Computed values

crystal  space group  system  functional  result  experiment
KH2PO3S  Cm, monoclinic  +1% (100) biaxial strain  PBEsol  unit-cell parameter a 6.431 Å; lattice constant b 6.317 Å; unit cell dimension c 5.966 Å; crystal density 2.210 g/cc; nearest-neighbor distance averaged over all atoms 1.505 Å; shortest K nearest-neighbour distance 2.837 Å  KH2PO3S (Cm): a = 6.549, b = 6.317, c = 5.894 Å (293 K, X-ray diffraction, on the paper's own axes)
ordered W0.75Mo0.25O3  P4/mmm, tetragonal  -1% (001) biaxial strain  PBEsol  perpendicular strain ε⊥ along the (001) normal 0.152 %  -
GeZnO2  R-3m, rhombohedral  -  PBE  average electron effective mass 0.17 m₀  -
SiSe2  P-3m1  -  PBEsol+D3  calculated minimum direct band gap 1.099 eV  -